Simulation summary

## BaCd2P2 (space group P-3m1), (11-20) biaxial strain, ε = +0.5%
PET-OMAD-S+D3(BJ) (machine-learned potential) results
E_strained − E_unstrained: 0.426 meV atom⁻¹
average in-plane stress (σxx + σyy)/2 (tensile > 0): 0.576 GPa

## Cu2InO4Sc (space group P-3m1)
DFT (PBE) results
Hill-averaged Poisson ratio: 0.355
speed of sound (longitudinal, polycrystalline): 5.851 km/s
polycrystalline transverse sound velocity: 2.772 km/s
Debye temperature ΘD from the average sound velocity: 388.3 K

## NiPdRu6Si4 (space group Pm), (001) biaxial strain, ε = -2.25%
MACE-MPA-0 (machine-learned potential) results
E_strained − E_unstrained: 13.10 meV atom⁻¹
average in-plane stress (σxx + σyy)/2 (tensile > 0): -7.399 GPa

## InP, under uniaxial strain of +1.6% in the [001] direction
DFT (PBE) results
calculated band gap: 0.59 eV
experimental value: unstrained InP (F-43m): band gap 1.34 eV (298 K)

## N8Sc5Y3 (space group Cmm2)
DFT-LDA results
E_f: -2.18 eV per atom

## ordered Ta0.5Nb0.5 (space group Cmmm)
r2SCAN meta-GGA results
D(E) averaged from about 0.2 eV below to about 0.2 eV above EF: 1.341 states/eV per atom
Fermi-surface average of vF: 5.546 10⁵ m/s

## Li2GeO3 (space group Cmc21), +1% biaxial strain in the (010) plane
PET-OMat-S+D3(BJ) (machine-learned potential) results
cell volume per atom: 10.7 Å3/atom
experimental value: unstrained Li2GeO3 (Cmc21): volume 10.66 Å³/atom (diffraction)

## O3RuSr (space group Cmcm)
DFT (PBEsol) results
E_f: -1.85 eV per atom

## ordered In1.5Ga0.5S3 (space group R3)
r2SCAN meta-GGA results
lattice parameter a: 6.491 Å
lattice constant c: 17.45 Å
ρ_calc: 4.745 g/cc
mean nearest-neighbour distance: 2.501 Å
minimum first-shell distance around In: 2.548 Å
longest In–X distance (X = first-shell neighbor): 2.739 Å

## ordered In0.5Ga0.5As0.5Sb0.5 (space group Pmm2)
DFT (PBE) results
longest Ga–X distance (X = first-shell neighbor): 2.679 Å

## BiIn (space group P4/nmm)
MS2 results
cell volume per atom: 29.1 Å3/atom
experimental value: volume 29.88 Å³/atom (diffraction)

## ordered Ga0.5Al0.5As0.5Sb0.5 (space group R3m), at p = 2 GPa
PBE0@PBE results
calculated band gap: 1.63 eV

## B2NP (space group R3m)
GFN1-xTB (tight binding) results
min. optical phonon freq. at Γ (imag. as negative): 281.2 cm^-1

## CdO3Zn2 (space group I-4m2), (001) biaxial strain, ε = +1.5%
PET-MAD-S 1.6+D3(BJ) (machine-learned potential) results
cell volume per atom: 13.0 Å3/atom

## ClTa2 (space group C2/m)
PET-MAD-S 1.6 (machine-learned potential) results
E_f: -0.22 eV per atom

## SiO2 (space group C2/c)
DFT-LDA results
E_f: -3.00 eV per atom
experimental value: SiO2 (low quartz (α-quartz), P3121): formation enthalpy -910.9 kJ/mol (298 K)

## Al2As6In5P (space group Imm2), (001) biaxial strain, ε = -0.5%
DFT (PBEsol) results
remark: doubtful: the gap is so narrow that the bands may be inverted
electron effective mass: 0.02 m₀

## TiPtSi (space group F222)
revPBE results
D(E) averaged from about 0.2 eV below to about 0.2 eV above EF: 0.892 states/eV per atom

## BiBr5ISb, 2D slab, isotropic in-plane strain of +0.75%
DFT (PBE) results
E_strained − E_unstrained: 0.283 meV atom⁻¹
mean normal membrane stress (tension positive): 0.124 N/m

## S4SnTi (space group P-3m1)
PBE+D3(BJ) results
isotropic shear modulus μ (Hill approximation): 26.17 GPa
isotropic Young's modulus in the Voigt–Reuss–Hill (VRH) scheme: 64.48 GPa
C11: 138.9 GPa
C12: 31.91 GPa
C13: 12.57 GPa

## Ni3InN (space group Pm-3m)
HSE06 hybrid DFT results
calculated band gap: 0.00 eV

## NiAs-type PtSn
DFT (PBE) results
remark: without LO-TO splitting
ω_max(Γ): 178 cm^-1

## BaSrTi2O6 (space group P4/mmm), at 12 GPa
DFT (PBE) results
volumetric strain: -6.126 %

## AsBInN (space group R3m), at p = 2 GPa
SevenNet-0 (machine-learned potential) results
cell volume per atom: 14.6 Å3/atom

## ordered Ga0.8Al0.2P0.2As0.8 (space group Cm), (001) biaxial strain, ε = +2.25%
DFT (PBE) results
calculated band gap: 0.81 eV

## ordered RuGe0.75Sn0.25 (space group R3), (0001) biaxial strain, ε = +1.6%
DFT (PBEsol) results
lattice parameter a: 6.985 Å
lattice constant c: 8.583 Å
ρ_calc: 10.18 g/cc
mean nearest-neighbour distance: 2.498 Å
minimum first-shell distance around Ge: 2.480 Å
longest Ge–X distance (X = first-shell neighbor): 3.091 Å

## ordered Hf0.5Zr0.5GeO4 (space group C222)
DFT (PBE) results
ρ_calc: 5.906 g/cc
mean nearest-neighbour distance: 1.951 Å
lattice parameter a: 5.454 Å
b: 10.27 Å
lattice constant c: 5.453 Å
mean distance d_avg of the 6 nearest atoms from the Ge site: 1.949 Å

## normal spinel Ga2MnO4, under uniaxial strain of -3% in the [110] direction
DFT (PBEsol) results
electron effective mass: 0.27 m₀

## ordered Ga0.5Al0.5Sb (space group P3m1), (10-10) biaxial strain, ε = -1.5%
PET-OMAD-S (machine-learned potential) results
E_strained − E_unstrained: 4.040 meV atom⁻¹
average in-plane stress (σxx + σyy)/2 (tensile > 0): -1.513 GPa

## C2Sn3 (space group Imm2)
rev-vdW-DF2 results
calculated band gap: 0.00 eV

## CdGeO7SiSn (space group P1), under uniaxial strain of +2.4% in the [010] direction
mBJ results
remark: doubtful
orientationally averaged effective hole mass (harmonic average): 2.362 m₀

## Zr3NbO8 (space group Pmmm)
DFT (PBEsol) results
cell volume per atom: 10.7 Å3/atom